Simulation summary

According to HSE, the (11-20) surface of MgY2GeO6 (space group R-3) (8.1 Å film) has an IP of 7.26 eV.

According to GGA-PBEsol, BiLuO4 (space group P21/c) has an electron effective mass of 0.25 m₀.

According to r²SCAN, neutral antisite Au on the Ge sublattice (Au_Ge) (next to 2 Au and 1 Ge) in Au5Ba4Ge3 (space group Cm) (36-atom cell, from the pure elements) has a formation enthalpy of 0.07 eV.

At the LDA level, a neutral Ni vacancy in NiGaSn (space group F-43m) (24-atom cell) shows a density of states N(E) averaged over approximately E_F ± 0.4 eV of 0.388 states/eV per atom.

At the r²SCAN level, the (001) surface of Ni2B (space group Pnma) (9.3 Å film) shows a surface formation energy of 2.32 J m⁻².

According to PET-MAD-S 1.6 (machine-learned potential), Y3GaAl3N7 (space group Cm) has an incompressibility of 148 GPa.

At the GGA-PBEsol level, the (110) surface of YRhGe (space group Pnma) (9.1 Å film) shows an E_vac − E_F of 3.69 eV.

According to GGA-PBEsol, the neutral H interstitial (H_i) in AuKRbSb (space group Ama2) (32-atom cell) (remark: doubtful) has a total spin magnetic moment of the cell of 0.490 μB and a max. atomic spin moment m_s of 0.046 μB.

At the HSEsol level, TiSn3NbS10 (space group P3m1) shows a density of states N(E) averaged over approximately E_F ± 0.4 eV of 0.170 states/eV per atom.

According to r²SCAN, ordered Mg0.2Cd0.2Hg0.6Te(010) surface (space group Imm2) (9.2 Å film) has a surface formation energy of 0.21 J m⁻².

At the r²SCAN level, As-site Te (Te_As) (site 3 of 7) in As7GaIn6 (space group Cm) (1 in 21) shows a lattice parameter a of 7.442 angstrom, a b of 4.325 angstrom, a lattice parameter c of 24.68 angstrom, an average of the 4 shortest interatomic distances from the doping site of 2.897 angstrom and a change in cell volume per atom of 1.982 %.

At the r²SCAN+SOC level, Ge-site In (In_Ge) in GaGeIr2Sr2 (space group P4mm) (1 in 4) shows a density of states N(E) averaged over approximately E_F ± 0.4 eV of 0.430 states/eV per atom.

According to r²SCAN+D3(BJ), a neutral vacancy on the S sublattice (V_S) (site 2 of 3) in S3SnTeZr (space group P3m1) (24-atom cell) has an average outward displacement of the defect's nearest neighbors of 0.033 angstrom and a largest host-atom relaxation distance of 0.652 angstrom.

According to r²SCAN, Ag2In(101) surface (space group I41/amd) (8.2 Å film) has an E_vac − E_F of 4.28 eV.

According to GGA-PBEsol, a neutral vacancy on the Ga sublattice (V_Ga) in Ga2Pt9Y (space group P4/mmm) (24-atom cell) has a density of states N(E) averaged over approximately E_F ± 0.4 eV of 0.686 states/eV per atom.

According to HSEsol, Ni3Rh(111) surface (space group Pm-3m) (4.1 Å film) has a calculated energy gap of 0.00 eV.

According to GGA-PBEsol, Cu-site Zn (Zn_Cu) (5-fold site) in Cu2LaSbSn (space group Cmme) (1 in 12) has a density of states N(E) averaged over approximately E_F ± 0.4 eV of 0.271 states/eV per atom.

At the HSE level, Na4O5U(001) surface (space group I4/m) (9.2 Å film) shows a calculated lowest direct bandgap of 3.913 eV.

At the HSEsol level, ordered Mg0.5Zn0.5O (space group I41/amd) shows a calculated lowest direct bandgap of 4.768 eV. Experiment gives Mg0.5Zn0.5O (alloy, P63mc) a band gap of 4.5 eV (film).

At the PET-OMAD-S (machine-learned potential) level, Pb6Se5Te (space group P-3m1) (remark: without LO-TO splitting) shows a highest-frequency Γ mode without LO–TO splitting of 145 1/cm.

According to r²SCAN, F-site O (O_F) (site 3 of 3) in Ruddlesden-Popper F7K3Ni2 (1 in 14) (remark: not the ground state) has an energy of substitution of 3.17 eV.

According to r²SCAN, Ga substituting for Si in ZrNi2Si2 (space group I4/mmm) (5.56% Ga) has a density of states N(E) averaged over approximately E_F ± 0.4 eV of 0.584 states/eV per atom.

According to r²SCAN, cobalt tellurite(001) surface (space group Pnma) (5.3 Å film) (remark: not the ground state) has a CBM depth below vacuum of 3.59 eV.

At the r²SCAN level, Ta-site Zr (Zr_Ta) in AuTa2 (space group Fmmm) (5.56% Zr) shows a lattice parameter a of 3.697 angstrom, a b of 4.292 angstrom, a lattice parameter c of 13.39 angstrom, an average of the 12 shortest interatomic distances from the doping site of 2.967 angstrom and a change in cell volume per atom of 0.825 %.

At the evGW0@r²SCAN level, As-site Bi (Bi_As) (site 2 of 3) in Al2As5Ga4P (space group R3) (1 in 20) shows a calculated largest gap near E_F of 1.658 eV and a calculated highest occupied to lowest unoccupied eigenvalue gap of 1.658 eV.

At the r²SCAN+SOC level, Bi9La2Sr (space group P4/mmm) shows a density of states N(E) averaged over approximately E_F ± 0.4 eV of 0.621 states/eV per atom.

At the GGA-PBEsol level, Cu2IrMg4(0001) surface (space group R-3m) (21.1 Å film) shows a density of states N(E) averaged over approximately E_F ± 0.2 eV of 0.503 states/eV per atom.

According to r²SCAN, lanthanum polonide (space group Fm-3m) has an incompressibility of 51 GPa.

At the rev-vdW-DF2 level, a neutral Sr interstitial in RaSr3S4 (space group Cmmm) (32-atom cell, from the pure elements) (remark: doubtful: it includes the strain energy of another functional's geometry) shows a formation enthalpy of 3.66 eV.

At the GGA-PBEsol level, Cd substituting for In in DyCu4In (space group F-43m) (1 in 4) shows a density of states N(E) averaged over approximately E_F ± 0.4 eV of 1.184 states/eV per atom, a near-E_F spin polarization of -72.76 %, a total spin magnetic moment of the cell of 19.48 μB and a max. atomic spin moment m_s of 4.749 μB.

According to GGA-PBEsol, Ag2TeS2Se (space group Cmc21) (remark: without LO-TO splitting) has a highest-frequency Γ mode without LO–TO splitting of 319 1/cm.

At the r²SCAN+D3(BJ) level, a two-dimensional crystal of ordered Zr0.75Ti0.25S2 (space group R-3m) (2 layers) shows a cleaving energy of 0.34 J m⁻².